| crystal | space group | system | functional | remark | result | lab value |
|---|---|---|---|---|---|---|
| Gd2Ru5Ga9 | I4/mmm, #139 | - | PBE+U | - | unit-cell parameter a 6.198 angstrom; c-axis lattice parameter 13.59 angstrom | - |
| CdMnTe2 | P-3m1, #164 | - | DFT (PBE) | not the ground state | unit-cell parameter a 4.241 angstrom; c-axis lattice parameter 6.890 angstrom; ρ 6.538 g/cm³; average nearest-neighbour interatomic distance 2.958 angstrom | - |
| MgZn2O3 | C2/m, #12 | biaxial ε∥ = -0.75%, (001) plane | DFT (PBEsol) | - | unit-cell parameter a 15.50 angstrom; b lattice parameter 2.988 angstrom; c-axis lattice parameter 5.228 angstrom; ρ 5.897 g/cm³; average nearest-neighbour interatomic distance 2.110 angstrom; minimum distance from O to its nearest neighbors 2.099 angstrom | - |
| PtSSe | P3m1, #156 | P3m1 ordering, 25% unlike pairs | PBE+D3(BJ) | - | unit-cell parameter a 3.675 angstrom; c-axis lattice parameter 18.97 angstrom; ρ 9.166 g/cm³; average nearest-neighbour interatomic distance 2.456 angstrom | - |
| Hf3CoPd2Si3 | P2_1/m, #11 | - | DFT (PBE) | - | unit-cell parameter a 6.577 angstrom; b lattice parameter 3.865 angstrom; c-axis lattice parameter 11.08 angstrom; β (conventional cell) 91.20 degrees | - |
| CdFe2O4 (cadmium ferrite) | I4_1/amd, #141 | - | DFT (PBEsol) | - | unit-cell parameter a 6.025 angstrom; c-axis lattice parameter 8.932 angstrom; ρ 5.902 g/cm³; average nearest-neighbour interatomic distance 2.016 angstrom; minimum distance from Fe to its nearest neighbors 1.993 angstrom; distance from iron to the furthest atom in its first coordination sphere 2.067 angstrom | CdFe2O4 (spinel, Fd-3m): density 5.76 g/cm³ (X-ray density) |
| sulvanite (Cu3VS4) | - | - | DFT (PBEsol) | - | unit-cell parameter a 5.317 angstrom; ρ 4.085 g/cm³; average nearest-neighbour interatomic distance 2.227 angstrom | a = 5.391 Å (sulvanite, X-ray diffraction), density 4 g/cm³ (sulvanite) |
| dreyerite (bismuth vanadate) | - | uniaxially strained by -2.4% along [110] | DFT (PBE) | - | unit-cell parameter a 7.379 angstrom; c-axis lattice parameter 6.491 angstrom; ρ 6.093 g/cm³; average nearest-neighbour interatomic distance 1.843 angstrom; minimum distance from V to its nearest neighbors 1.729 angstrom; distance from vanadium to the furthest atom in its first coordination sphere 1.729 angstrom | unstrained BiVO4 (dreyerite, I41/amd): density 6.25 g/cm³ (X-ray); unstrained BiVO4 (dreyerite, zircon type, I41/amd): a = 7.303, c = 6.458 Å |
| Ca6PAsCl6 | P4/mmm | - | DFT (PBE) | - | unit-cell parameter a 5.748 angstrom; c-axis lattice parameter 11.49 angstrom; ρ 2.445 g/cm³; average nearest-neighbour interatomic distance 2.858 angstrom | - |
| AlB6N7 | Fmm2, #42 | under 4 GPa pressure | r²SCAN+D3(BJ) | - | unit-cell parameter a 6.019 angstrom; b lattice parameter 18.22 angstrom; c-axis lattice parameter 4.424 angstrom; ρ 2.600 g/cm³; average nearest-neighbour interatomic distance 1.456 angstrom; minimum distance from Al to its nearest neighbors 1.729 angstrom | - |
| InGaZnO4 | R3m | -2.4% uniaxial strain along [0001] | DFT (PBEsol) | - | unit-cell parameter a 3.345 angstrom; c-axis lattice parameter 25.18 angstrom; ρ 6.409 g/cm³; average nearest-neighbour interatomic distance 1.974 angstrom; minimum distance from Zn to its nearest neighbors 1.956 angstrom; distance from zinc to the furthest atom in its first coordination sphere 1.995 angstrom | InGaZnO4 (amorphous): density 5.9 g/cm³ (film, X-ray reflectivity) |
| ThRu2Ge2 | I4/mmm | - | DFT (r2SCAN) | - | unit-cell parameter a 4.287 angstrom; c-axis lattice parameter 9.920 angstrom; ρ 10.56 g/cm³; average nearest-neighbour interatomic distance 2.611 angstrom | - |
| HfZr3O8 | R-3m | - | DFT (PBEsol) | - | unit-cell parameter a 3.575 angstrom; c-axis lattice parameter 35.03 angstrom; ρ 7.455 g/cm³; average nearest-neighbour interatomic distance 2.184 angstrom | - |
| Li13Sn5 | P-3m1 | - | DFT (r2SCAN) | - | unit-cell parameter a 4.687 angstrom; c-axis lattice parameter 17.03 angstrom; ρ 3.504 g/cm³; average nearest-neighbour interatomic distance 2.799 angstrom; minimum distance from Li to its nearest neighbors 2.763 angstrom; distance from lithium to the furthest atom in its first coordination sphere 3.391 angstrom | a = 4.7, c = 17.12 Å (diffraction), density 3.46 g/cm³ |
| Ta3AlC2 | P63/mmc | -2% uniaxial strain along [1-100] | DFT (PBE) | - | unit-cell parameter a 3.058 angstrom; c-axis lattice parameter 19.38 angstrom; ρ 12.42 g/cm³; average nearest-neighbour interatomic distance 2.295 angstrom; minimum distance from C to its nearest neighbors 2.176 angstrom; distance from carbon to the furthest atom in its first coordination sphere 2.220 angstrom | unstrained Ta3AlC2 (P63/mmc): a = 3.09, c = 19.16 Å, density 12.2 g/cm³ (theoretical density from lattice parameters) |
| ScZr4Ni5Sn5 | R3m, #160 | - | DFT (PBE) | - | unit-cell parameter a 4.350 angstrom; c-axis lattice parameter 53.28 angstrom | - |